We ran r²SCAN+U on Rb2MgCrF6 (space group P4/mmm) and found that its ΔH_f is -3.2 eV/atom. When Sr2InTaO6 (P21/c) is measured, the band gap is 3.84 eV (powder, diffuse reflectance). When tetragonal Sr2InTaO6 (space group #87) is calculated with HSE, the computed smallest direct band-gap energy E_g,dir is 5.92 eV. We ran r²SCAN on rhombohedral Ir3GaSnS2 (space group #166) and found that its calculated density is 11.44 g/cm3, its formation energy ΔE_cp relative to the most competing phases is 117 meV per atom, its cohesive energy E_c is 5.11 eV/atom and its Fermi-level density of states is 0.05 per eV per atom. When rocksalt CrS is calculated with r²SCAN, the computed energy band gap is 0.0 eV.